DFT results

[DFT (PBEsol)] sodium yttrium indium bromide (NaYIn2Br6) (R3): cell volume per atom = 34 Å^3/atom
[DFT (PBEsol)] wurtzite BAs (P63mc), -1.5% uniaxial strain along [0001]: cell volume per atom = 13 Å^3/atom; vs experiment: unstrained BAs (F-43m): volume = 13.63 Å³/atom (diffraction)
[PET-MAD-S 1.6 (machine-learned potential)] BeZnSe2 (P3m1), -3% uniaxial strain along [0001]: cell volume per atom = 20 Å^3/atom
[MACE-MPA-0 (machine-learned potential)] MnAu2Ga intermetallic (Fm-3m), +1.2% axial strain in the [110] direction: cell volume per atom = 17 Å^3/atom
[SevenNet-l3i5 (machine-learned potential)] IrAlO4 (Cmmm): cell volume per atom = 10 Å^3/atom
[r2SCAN+D3(BJ)] P2S (C2/m): cell volume per atom = 22 Å^3/atom
[HSE06 hybrid DFT] ReRh2 intermetallic (Cmcm), (010) biaxial strain, ε = -1%: cell volume per atom = 13 Å^3/atom
[DFT (PBEsol)] barium palladium phosphide (Ba4PdP) (P2/m): cell volume per atom = 46 Å^3/atom
[HSEsol] perovskite Ti3AlC, +0.75% axial strain in the [110] direction: cell volume per atom = 14 Å^3/atom
[DFT (PBEsol)] Sc3CoIn2 intermetallic (P4/mmm), (110) biaxial strain, ε = +1.2%: cell volume per atom = 20 Å^3/atom
[HSE06 hybrid DFT] Pt6AuBi intermetallic (Fm-3m): cell volume per atom = 16 Å^3/atom
[DFT (PBEsol)] barium strontium sulfide (Ba2SrS3) (Immm): cell volume per atom = 30 Å^3/atom
[rVV10] Ba2MnO2Cl2 (I4/mmm) (remark: not the ground state): cell volume per atom = 21 Å^3/atom
[HSE06 hybrid DFT] zirconium molybdenum carbide (ZrMo2C2) (Immm): cell volume per atom = 13 Å^3/atom
[r2SCAN meta-GGA] Ta2Al5Co intermetallic (Cmmm) (remark: not the ground state): cell volume per atom = 15 Å^3/atom
[MS-B86bl] barium iridium zinc oxide (Ba2IrZnO6) (Fm-3m), under an applied pressure of 12 GPa (remark: not the ground state): cell volume per atom = 13 Å^3/atom
[r2SCAN meta-GGA] In2Ga4P3Sb3 (P3m1): cell volume per atom = 26 Å^3/atom
[r2SCAN+rVV10] calcium indium aluminum fluoride (CaInAlF6) (P312): cell volume per atom = 16 Å^3/atom
[DFT (PBEsol)] sodium bismuth indium telluride (Na2BiInTe4) (P2/m): cell volume per atom = 31 Å^3/atom
[HSE06+D3(BJ)] gallium aluminum sulfide (GaAlS3) (Cmc2_1): cell volume per atom = 19 Å^3/atom
[vdW-DF3-opt1] strontium gold arsenide (Sr2AuAs) (R3m): cell volume per atom = 32 Å^3/atom
[r2SCAN meta-GGA] Ir2AgZn4 (Cmmm): cell volume per atom = 15 Å^3/atom
[HSEsol] strontium palladium fluoride (SrPdF6) (Fm-3m), (001) biaxial strain, ε = +3%: cell volume per atom = 20 Å^3/atom
[DFT (PBEsol)] NbWMo4 (Cmm2): cell volume per atom = 16 Å^3/atom